Computed values

Calculations on Al2Sn2Se3S in Fmm2 with DFT (r2SCAN) yield a density of states within about 0.4 eV of the Fermi energy of 0.267 states/eV per atom, a max. Γ phonon freq. (computed cell) of 447.0 cm⁻¹ and an alloy formation enthalpy from the I4/mcm parent compounds AlSnS2 and AlSnSe2 of -0.665 meV per atom.
With rev-vdW-DF2, we obtain for Ta3S2 in I4/mmm, No. 139 a volume per atom of 17 Å^3/atom. As measured, Ta3S2 (Aem2) has a volume of 18.05 Å³/atom (diffraction).